First-principles data

With r²SCANh, we obtain for Ag<sub>2</sub>HgSnSTe<sub>3</sub> (space group Cm) an atomic volume of 31 Å³ per atom.

With DFT (LDA), we obtain for IrRhIn2 (space group P4/mmm) an atomic volume of 16 Å³ per atom.

With DFT-HSE06, we obtain for ScAlN2 (space group P4/mmm) (-2.4% biaxial strain in the (001) plane) an atomic volume of 10 Å³ per atom.

Calculations on K2CaCdBiSb (space group I212121) with DFT-PBEsol yield an atomic volume of 34 Å³ per atom.

Calculations on MgZrZn (space group P4/nmm) with DFT-PBEsol yield an atomic volume of 19 Å³ per atom.

Calculations on wurtzite GaSb (space group P63mc) with DFT (LDA) yield an atomic volume of 28 Å³ per atom.

With HSEsol, we obtain for Zr<sub>2</sub>MoAu (space group P4/mmm) an atomic volume of 19 Å³ per atom.

Measurements on unstrained Na2SnTeO6 (P21/c) find a volume of 11.35 Å³/atom (diffraction). Calculations on Na2SnTeO6 (space group R3) (+2% uniaxial strain along [0001]) with r²SCAN+D3(BJ)-ATM yield an atomic volume of 13 Å³ per atom.

Experiment gives KTe (P63/mmc) a volume of 42.70 Å³/atom (diffraction). With DFT (LDA), we obtain for dipotassium ditelluride (KTe) (space group P6<sub>3</sub>/mmc) an atomic volume of 38 Å³ per atom.

Calculations on ScNb2Si2 (space group P4/mbm) with DFT-PBEsol yield an atomic volume of 16 Å³ per atom.

In experiments on TaB2 (P6/mmm), the volume is 8.93 Å³/atom (diffraction). With DFT-r2SCAN, we obtain for AlB2-type TaB2 (space group P6/mmm) an atomic volume of 9 Å³ per atom.

Calculations on FePd<sub>2</sub>Cu (space group P4/mmm) with optPBE-vdW yield an atomic volume of 14 Å³ per atom.

Calculations on Ag<sub>4</sub>I<sub>3</sub>Cl (space group Pm-3m) with DFT-PBEsol yield an atomic volume of 25 Å³ per atom.

Calculations on PrNiB2 (space group Amm2) with DFT-PBEsol yield an atomic volume of 14 Å³ per atom.

As measured, unstrained AgInSe2 (I-42d) has a volume of 27.27 Å³/atom (diffraction). With r²SCAN+D4, we obtain for tetragonal AISe (-1.5% uniaxial strain along [110]) an atomic volume of 28 Å³ per atom.

In the lab, unstrained InS (Pnnm) shows a volume of 23.29 Å³/atom (diffraction). With N12, we obtain for indium(II) sulfide (InS) (space group Pnnm) (-0.5% biaxial strain in the (100) plane) an atomic volume of 25 Å³ per atom.

As measured, Zn2GeO4 (R-3) has a volume of 13.41 Å³/atom (diffraction). Calculations on zinc orthogermanate (Zn<sub>2</sub>GeO<sub>4</sub>) (space group Cmmm) with TPSS yield an atomic volume of 11 Å³ per atom.

Calculations on MgInI<sub>2</sub>Cl (space group P4/mmm) with vdW-DF yield an atomic volume of 36 Å³ per atom.

With SevenNet-0+D3(BJ) (machine-learned potential), we obtain for BiSbSe<sub>3</sub> (space group Pmn2<sub>1</sub>) an atomic volume of 27 Å³ per atom.

With DFT-r2SCAN, we obtain for WMoO<sub>6</sub> (space group R3m) (-1% uniaxial strain along [0001]) an atomic volume of 14 Å³ per atom.

With rigid-ion Morse (force field), we obtain for Sn<sub>3</sub>GeO<sub>8</sub> (space group P-4m2) (-1% biaxial strain in the (110) plane) an atomic volume of 12 Å³ per atom.

With r²SCAN+D3(BJ), we obtain for Ba<sub>4</sub>MgTe<sub>5</sub> (space group R-3m) an atomic volume of 39 Å³ per atom.

With CAM-B3LYP, we obtain for Cs2Na3LiP2 (space group Pm) an atomic volume of 30 Å³ per atom.

With r²SCAN+D4, we obtain for Zn<sub>3</sub>PI<sub>3</sub> (space group Pm) (-3.6% uniaxial strain along [100]) an atomic volume of 29 Å³ per atom.

Calculations on Ti4TaAg3 (space group P4/mmm) with SG4 yield an atomic volume of 17 Å³ per atom.

With DFT-r2SCAN, we obtain for Ta<sub>3</sub>Ru (space group Cmcm) an atomic volume of 17 Å³ per atom.

With DFT-r2SCAN, we obtain for Mg<sub>2</sub>SeTe (space group R-3m) (-1.6% biaxial strain in the (0001) plane) an atomic volume of 23 Å³ per atom.

Calculations on La<sub>2</sub>ScAg (space group P4mm) with SCAN yield an atomic volume of 29 Å³ per atom.

Calculations on Ba<sub>3</sub>S<sub>2</sub>Te (space group P-3m1) with PET-OMAD-S (machine-learned potential) yield an atomic volume of 35 Å³ per atom.

Calculations on LuZr<sub>4</sub> (space group I4/m) with DFT-PBEsol yield an atomic volume of 23 Å³ per atom.

As measured, TiZn3 (Pm-3m) has a volume of 15.20 Å³/atom (diffraction). Calculations on TiZn<sub>3</sub> (space group P4/mmm) with DFT-r2SCAN yield an atomic volume of 15 Å³ per atom.

With vdW-DF-cx, we obtain for KIrS2 (space group P63/mmc) an atomic volume of 20 Å³ per atom.